orthorhombic W₂MoO₉ (Cmmm, #65); r2SCAN meta-GGA (remark: doubtful); hole mass (harmonic mean over directions) 1.859 m_e
orthorhombic HfSiO₄ (Fmmm, #69), -1.6% [010] uniaxial strain; r2SCAN meta-GGA; volume 23.3 Å³/atom [measured: unstrained HfSiO4 (I41/amd): volume 10.73 Å³/atom (diffraction)]
orthorhombic BaPbTi₂O₆ (Amm2, #38); DFT (PBE); theoretical band gap 2.50 eV
trigonal GaB₃As₂Sb₂ (P3m1, #156), +1.6% [0001] uniaxial strain; DFT (PBE); density of states within about 0.2 eV of the Fermi level 0.047 states/eV per atom
monoclinic Tl₂ZnCl₄ (P2₁, #4); DFT (PBE) (remark: doubtful); hole mass (harmonic mean over directions) 3.055 m_e
CaTiO2Te (P4/mmm); DFT (PBE); bulk modulus 88 GPa
cubic K₃MoBr₆ (Fm-3m, #225); r2SCAN meta-GGA; hole mass (harmonic mean over directions) 2.391 m_e; largest spin moment on one atom 2.182 μB
tetragonal Na₂Mn₂AsSb (P4mm, #99), under biaxial strain of -2.25% in the (001) plane, other dimensions fixed; DFT (PBEsol); magnetic moment 0.00 μB/atom
SnSi3C2Ge2 (Pmm2); GFN1-xTB (tight binding); density of states within about 0.2 eV of the Fermi level 0.214 states/eV per atom; shear modulus (Hill average) 44.75 GPa; Young's modulus (Hill average) 118.9 GPa; Poisson's ratio (Hill average) 0.329; longitudinal speed of sound in a polycrystal 6.127 km/s; transverse speed of sound in a polycrystal 3.095 km/s
hexagonal MgSe (P6₃mc, #186); PET-OMat-S (machine-learned potential); volume 27.0 Å³/atom
monoclinic In₄Ga₂SbAs₅ (C2, #5); PBE+D3(BJ); volume 27.8 Å³/atom
hexagonal TiNbAlC (P6₃mc, #186); r2SCAN meta-GGA; volume 14.2 Å³/atom
Rb2AuGaBr6 (Fm-3m); DFT (PBE); density of states within about 0.2 eV of the Fermi level 0.175 states/eV per atom
hexagonal NaLiSe₂ (P6₃/mmc, #194); DFT-LDA; volume 20.7 Å³/atom
33R-SiC (R3m, #160); PET-MAD-S 1.6 (machine-learned potential); formation energy -0.34 eV/atom [measured: SiC (phase not stated): formation enthalpy -66.2 kJ/mol (298 K)]
tetragonal NaMnTaO₄ (P4₁22, #91); r2SCAN meta-GGA; magnetic moment 0.00 μB/atom